{"compound": "Y4Bi3", "space_group": "I-43d", "system": "Y_{Bi}^×, 28-atom cell", "method": "HSE06 hybrid DFT", "electronic DOS in a window of about ±0.4 eV centered on the Fermi energy [states/eV per atom]": 0.789}
{"compound": "Ti2Co3Al3", "space_group": "P4mm", "system": "Zn substituting for Al (12-fold site), 1 in 12", "method": "HSE06 hybrid DFT", "electronic DOS in a window of about ±0.4 eV centered on the Fermi energy [states/eV per atom]": 0.396}
{"compound": "Mg2HfZr3In2", "space_group": "Fmmm", "method": "MS0", "electronic DOS in a window of about ±0.4 eV centered on the Fermi energy [states/eV per atom]": 0.784}
{"compound": "molybdenum diphosphide (MoP2)", "space_group": "Cmc21", "method": "WC", "electronic DOS in a window of about ±0.4 eV centered on the Fermi energy [states/eV per atom]": 0.184}
{"compound": "TiAu2Sn", "space_group": "P4/mmm", "system": "Va_{Ti}^×, 32-atom cell", "method": "r2SCAN meta-GGA", "electronic DOS in a window of about ±0.4 eV centered on the Fermi energy [states/eV per atom]": 0.639}
{"compound": "Ba2LuIrO6", "space_group": "Fm-3m", "system": "neutral Ba vacancy, 30-atom cell", "method": "DFT (PBEsol)", "electronic DOS in a window of about ±0.4 eV centered on the Fermi energy [states/eV per atom]": 0.454, "electron spin polarization in an energy window around EF [%]": -0.26, "cell spin magnetic moment [μB]": 6.382, "maximum atom-resolved spin moment [μB]": 0.963}
{"compound": "Ir2PdSi2", "space_group": "P4/mbm", "system": "neutral Ir vacancy, 40-atom cell", "method": "r2SCAN meta-GGA", "electronic DOS in a window of about ±0.4 eV centered on the Fermi energy [states/eV per atom]": 0.327}
{"compound": "LaPd6Cu6", "space_group": "C2/m", "method": "HSE12s", "electronic DOS in a window of about ±0.4 eV centered on the Fermi energy [states/eV per atom]": 0.228}
{"compound": "Ba5V5O14", "space_group": "P-3m1", "system": "Y_{V} (site 1 of 3), 1 in 5", "method": "PBEsol+SOC", "electronic DOS in a window of about ±0.4 eV centered on the Fermi energy [states/eV per atom]": 0.262, "cell spin magnetic moment [μB]": 5.003, "maximum atom-resolved spin moment [μB]": 1.725, "largest absolute orbital contribution to an atom's magnetic moment [μB]": 0.042}
{"compound": "Ti5In3", "space_group": "P63/mcm", "method": "HSE06 hybrid DFT", "electronic DOS in a window of about ±0.4 eV centered on the Fermi energy [states/eV per atom]": 0.753}
{"compound": "TiRhAs", "space_group": "Pnma", "method": "DFT (PBEsol)", "remark": "doubtful: the average over energy may be far from the value at the Fermi level itself, and can even change the other way", "electronic DOS in a window of about ±0.4 eV centered on the Fermi energy [states/eV per atom]": 0.465}
{"compound": "Ta2NbNi3Al6", "space_group": "Cm", "method": "HISS", "electronic DOS in a window of about ±0.4 eV centered on the Fermi energy [states/eV per atom]": 0.429}
{"compound": "LaPtAl", "space_group": "Pnma", "method": "DFT (PBEsol)", "electronic DOS in a window of about ±0.4 eV centered on the Fermi energy [states/eV per atom]": 0.561}
{"compound": "full-Heusler Co2FeAl", "method": "WC", "electronic DOS in a window of about ±0.4 eV centered on the Fermi energy [states/eV per atom]": 0.436, "electron spin polarization in an energy window around EF [%]": -0.61, "maximum atom-resolved spin moment [μB]": 2.733, "experiment": "CoFe0.5Al0.5 (Pm-3m): ordered moment 2.68 μB (film, 10 nm, for Fe, 300 K, XMCD sum rules)"}
{"compound": "BaSrPt8B2", "space_group": "P6/mmm", "system": "Va_{Pt}^× (13-fold site), 36-atom cell", "method": "HSE06 hybrid DFT", "electronic DOS in a window of about ±0.4 eV centered on the Fermi energy [states/eV per atom]": 0.321}
{"compound": "MgTi2Rh3", "space_group": "P4/mmm", "method": "DFT (PBEsol)", "electronic DOS in a window of about ±0.4 eV centered on the Fermi energy [states/eV per atom]": 0.764}